First-principles data

1. rock-salt calcium oxide, uniaxial strain ∥ [001]: +3%, transverse dimensions constant: DFT-PBEsol calculated minimum direct energy gap 3.913 eV [measured: unstrained CaO (NaCl type, Fm-3m): smallest direct gap 6.88 eV (single crystal, 2 K, direct gap at X point)]
2. ordered Zr0.5Ti0.5O2 [I41/amd, No. 141]: DFT-PBEsol (remark: without LO-TO splitting) ω_max(Γ) 899 1/cm [measured: Zr0.5Ti0.5O2 (zirconium titanate, Zr/Ti disordered, Pbcn): highest zone-centre phonon 790 cm⁻¹ (powder, Raman spectroscopy)]
3. wurtzite magnesium selenide [P63mc, No. 186]: DFT-PBEsol bulk modulus B_0 48 GPa [measured: MgSe (Fm-3m): bulk modulus 62.8 GPa (powder, energy-dispersive X-ray diffraction under pressure)]
4. B3 beryllium selenide, -2.4% uniaxial deformation along [110]: SCAN elastic strain energy 4.731 meV atom⁻¹, σ_uniaxial (tensile > 0) -3.697 GPa
5. ordered In0.5Al0.5P [P-4m2, No. 115]: DFT-PBEsol effective mass of electrons 0.25 mₑ
6. NaBr (sodium bromide) [Fm-3m, No. 225], cell parameters taken from NaCl: DFT-PBE effective mass of electrons 0.30 mₑ
7. ordered Sc0.5In0.5N [R-3m, No. 166]: DFT-PBE hole conductivity effective mass (directional harmonic mean) 0.413 mₑ
8. B1 calcium sulfide: DFT-PBE hole conductivity effective mass (directional harmonic mean) 0.489 mₑ